Simulation summary

formula, symmetry, case, measured, functional, remark, result
In2AlP2As, #8, -, -, GGA-PBEsol, -, energy of formation -0.31 eV/atom
iodine(V) fluoride, #36, at 3 GPa, IF5 (C2/c) at ambient pressure: density 3.75 g/cm³ (273 K), HSE06+D3, -, lattice constant a 6.271 Å; lattice constant b 6.692 Å; lattice constant c 8.218 Å; density 4.273 g/cm³; mean distance to the nearest neighbour 1.861 Å; shortest distance from I to its first shell of neighbours 1.813 Å
Cr8Al, #139, "+1% uniaxial strain along [001], other dimensions held", -, r2SCAN meta-GGA, doubtful, energy relative to the unstrained cell 1.822 meV/atom
C16H4Cl4N4, #2, +1% biaxial strain in the (010) plane, -, evGW0@r2SCAN, -, calculated smallest direct gap 3.325 eV
Co2Fe5Pd3, #10, -, -, GGA-PBEsol, -, mean distance from the Co site to its 12 nearest neighbours 2.570 Å
YHf2Al4, #139, -0.8% biaxial strain in the (001) plane, -, GGA-PBEsol, -, "density of states within about 0.2 eV of the Fermi level 0.787 states/eV per atom; energy relative to the unstrained cell 1.642 meV/atom; mean in-plane stress, positive in tension -1.658 GPa"
Be2Si2SbAs3, #5, -, -, r2SCAN meta-GGA, -, volume 20.3 Å³/atom
oxygen, #136, at 6 GPa, -, rev-vdW-DF2, -, net moment 0.99 μB/atom
Y4Ta2O11, #2, -, -, r2SCAN meta-GGA, -, density 6.922 g/cm³; mean distance to the nearest neighbour 2.062 Å; lattice constant a 6.352 Å; lattice constant b 7.375 Å; lattice constant c 9.151 Å; mean distance from the Y site to its first shell of neighbours 2.309 Å
Ti2MnFe, P4/mmm, P4/mmm order with 67% unlike pairs, -, DFT-LDA, doubtful, volume 12.1 Å³/atom
LaRuMnSi2, #5, -, -, MACE-MPA-0 (machine-learned potential), -, transverse speed of sound in a polycrystal 2.929 km/s; elastic Debye temperature 371.6 K
MgMnO3, #63, on the lattice of MgVO3, "unstrained MgMnO3 (R-3): ordered moment 2.527 μB (for Mn, 3 K, powder neutron diffraction)", GGA-PBEsol, -, largest spin moment on one atom 2.523 μB
FeCd2Al3Ga3, P-62m, -, -, GGA-PBEsol, -, density of states within about 0.2 eV of the Fermi level 0.523 states/eV per atom; spin polarisation near the Fermi level -10.71 %; largest spin moment on one atom 0.453 μB
Cs2BaCdAs2, #107, -, -, r2SCAN meta-GGA, doubtful: two programs disagree under PBEsol, hole mass (harmonic mean over directions) 4.888 m_e
BaSrLi2S2F2, P4mm, -, -, DFT-LDA, -, energy of formation -2.70 eV/atom
RuIrNi3Al5, #99, -, -, SCAN, -, density of states within about 0.2 eV of the Fermi level 0.425 states/eV per atom
WMn2In, #123, -, -, rSCAN, -, density of states within about 0.2 eV of the Fermi level 0.601 states/eV per atom; mean Fermi velocity 3.192 10⁵ m/s; spin polarisation near the Fermi level 30.10 %; largest spin moment on one atom 3.372 μB
BaSrAgCuO4, #47, -, -, MGGAC, -, density of states within about 0.2 eV of the Fermi level 0.153 states/eV per atom
CmO2, #225, -1% biaxial strain in the (111) plane, -, EV93, -, largest spin moment on one atom 6.286 μB
CuAu-type NbIr, -, -, "a = 2.848, c = 3.859 Å (diffraction), density 15.2 g/cm³ (L1_0)", r2SCAN meta-GGA, -, lattice constant a 2.863 Å; lattice constant c 3.868 Å; density 14.93 g/cm³; mean distance to the nearest neighbour 2.800 Å
SrCaFeGeO6, #119, -, -, TM, -, density of states within about 0.4 eV of the Fermi level 0.246 states/eV per atom; spin polarisation near the Fermi level 1.01 %; largest spin moment on one atom 3.207 μB
B5AlN4P2, R3, -, -, GGA-PBEsol, -, energy of formation -0.66 eV/atom
K2AgMnBr6, #12, spins alternating (001) planes, -, HSE06 hybrid DFT, -, net moment 0.00 μB/atom
AgSbF4, #31, -, -, GGA-PBEsol, -, calculated smallest direct gap 2.341 eV